Computed values

At the DFT-PBEsol level, a neutral Zr-on-Nb antisite in Zr2Nb (space group P4/nmm) (24-atom cell, Nb-rich) shows an E_form of 0.16 eV.

At the DFT-HSE06 level, In₂Nb₃Ta₃ (space group I4mm) shows an E_f of -0.07 eV per atom.

At the DFT-r2SCAN level, LaScAl2 (space group Fm-3m) shows a near-Fermi-level density of states (DOS, window half-width ≈ 0.4 eV) of 0.450 states/eV per atom.

At the DFT-r2SCAN level, a wurtzite gallium phosphide(112̄0) slab (space group P6₃mc) (t_film = 7.7 Å) shows an ionisation energy of 5.78 eV. As measured, GaP (F-43m) has an ionisation energy of 6.01 eV.

According to r2SCAN+D3(BJ), molybdenum at the tungsten position (Mo_W) in WTaS₂Se₂ (space group P3m1) (1 out of 4) has a near-Fermi-level density of states (DOS, window half-width ≈ 0.4 eV) of 0.348 states/eV per atom.

According to LMBJ, Al₂NP (space group P1) (remark: doubtful) has a harmonic average of the effective mass of holes over crystal directions of 0.532 m_e.

At the MS1 level, cadmium at the scandium position (Cd_Sc) (4-fold site) in Sc₄MgCaO₈ (space group R3m) (1 out of 16) shows a total spin magnetic moment of the cell of 1 μ_B and a highest spin magnetic moment among all atomic sites of 0.129 μ_B.

According to SevenNet-l3i5 (machine-learned potential), Na₂TeF₆ (space group P312) has an E_f of -2.46 eV per atom.

According to WC, a neutral missing aluminum atom (v_Al) (4-fold site) in Al₃Zn₄AuSr₂ (space group P4̄m2) (40-atom host supercell, chemical potentials taken from the elemental phases) (remark: doubtful: it includes the strain energy of another functional's geometry) has an E_form of 1.77 eV.

At the DFT-HSE06 level, ZnCd₃S₃Te (space group Cm) shows a cell length a of 15.62 Å, a lattice parameter b of 4.184 Å, a unit cell dimension c of 7.254 Å, a mass per unit volume of 4.947 g/cm3, an average nearest-neighbor distance of 2.503 Å and a lattice angle β of the conventional cell of 117.5 degrees.

At the DFT-r2SCAN level, a neutral oxygen interstitial (Oᵢ) in Ag₂LaO₄ (space group I4₁/a) (28-atom host supercell, chemical potentials taken from the elemental phases) shows an E_form of 3.57 eV.

At the rev-vdW-DF2 level, Zr₄SiC₂ (space group Cmcm) shows a calculated bandgap energy of 0.00 eV.

At the DFT-r2SCAN level, Nb substituting for Sc (12-fold site) in Sc3Zn9Al2 (space group C2/m) (1 in 6) shows a cell length a of 12.64 Å, a lattice parameter b of 9.217 Å, a unit cell dimension c of 4.062 Å, a mean dopant-site bond length (CN = 12) of 3.014 Å and a ΔV_atom/V_atom of -1.462 %.

According to DFT-r2SCAN, a neutral missing molybdenum atom (v_Mo) in MoW₂Ta (space group P4mm) (supercell of 32 atoms) has a mean outward relaxation of the nearest neighbours around the defect of -0.039 Å and a largest displacement of a host atom of 0.057 Å.

According to DFT-HSE06, a neutral platinum-on-niobium antisite defect (Pt_Nb) in AlPtMo₃Nb₃ (space group R3) (32-atom host supercell, chemical potentials taken from the elemental phases) (remark: doubtful: it includes the strain energy of another functional's geometry) has an E_form of -0.53 eV.

According to DFT-r2SCAN, a neutral O interstitial in Rh3CoAl4 (space group P4/mmm) (32-atom cell, from the pure elements) has an E_form of 0.79 eV.

According to DFT-PBEsol, phosphorus at the arsenic position (P_As) in Pt₆Ba₂GeAs (space group R3̄m) (1 out of 4) has an energy of substitution of -0.97 eV.

At the DFT-PBEsol level, a neutral Al-on-As antisite (site 1 of 3) in Ga2Al5P4As3 (space group R3m) (42-atom cell, from the pure elements) (remark: doubtful: it relaxed to a cell whose proportions differ from the given one's by over 8%) shows an E_form of 3.35 eV.

At the evGW0+BSE level, a sheet of SbSeCl (space group P3m1) (1 layer) shows an E_b (lowest direct exciton) of 0.658 eV and a lowest bright exciton energy of 2.727 eV.

At the PBEsol+SOC level, the (001) surface of Cr2Ta2C3 (space group C2/m) (9.7 Å film) shows a work function φ of 4.31 eV.

At the DFT-PBEsol level, a ScYSi(100) slab (space group I4/mmm) (t_film = 6.3 Å) shows a work function φ of 3.36 eV.

According to DFT-HSE06, a (001)-cut slab of Mo₂WNb₃ (approximately 14 Å thick, {110} in cubic notation, with cobalt replacing the outermost molybdenum) has a work function φ of 4.34 eV.

According to DFT-PBEsol, a neutral missing aluminum atom (v_Al) (6-fold site) in Al₇Cu₂Sc₃ (space group C2/m) (supercell of 36 atoms) has a near-Fermi-level density of states (DOS, window half-width ≈ 0.4 eV) of 0.489 states/eV per atom.

According to DFT-PBEsol, TiZr₂HfSi₄O₁₆ (space group P4̄m2) has a calculated bandgap energy of 2.57 eV.

According to DFT-PBEsol, a neutral missing bismuth atom (v_Bi) in Bi₃GaAg₃S₈ (space group R3̄m) (30-atom host supercell, chemical potentials taken from the elemental phases) has an E_form of 2.67 eV.

At the DFT-r2SCAN level, wurtzite cadmium telluride (space group P6₃mc) shows a cell length a of 4.632 Å, a unit cell dimension c of 7.597 Å, a mass per unit volume of 5.648 g/cm3, an average nearest-neighbor distance of 2.839 Å and a mean interatomic distance between cadmium and its 4 nearest neighbouring atoms of 2.841 Å. Experimentally, it has a = 4.57, c = 7.47 Å and a density of 5.9 g/cm³ (wurtzite, 300 K).

At the HISS level, a BaSrCdPBi(100) slab (space group Cmc2₁) (t_film = 9.2 Å) shows an ionisation energy of 3.72 eV.

At the DFT-r2SCAN level, an InHf₄C₂As(112̄0) slab (space group P6̄m2) (t_film = 8.3 Å) shows a work function φ of 3.62 eV.

According to DFT-r2SCAN, platinum at the titanium position (Pt_Ti) in ramsdellite titanium dioxide (space group Pnma) (1 out of 8) has a calculated widest band gap in the vicinity of the Fermi level of 2.191 eV and a calculated ε(lowest unoccupied) − ε(highest occupied) of 2.191 eV. As measured, undoped TiO2 (phase not stated) has a band gap of 3.2 eV (bulk).

According to DFT-r2SCAN, the (010) surface of Cu3O2F2 (space group P21/c) (9.0 Å film) has an ionisation energy of 5.93 eV.

According to r2SCAN+rVV10, the (11-20) surface of CrRu3 (space group P-6m2) (8.0 Å film) has a work function φ of 4.46 eV.

At the PET-OMat-S (machine-learned potential) level, a neutral missing lithium atom (v_Li) in Sr₃Li₄Si₂N₆ (space group C2/m) (45-atom host supercell, chemical potentials taken from the elemental phases) shows an E_form of 1.50 eV.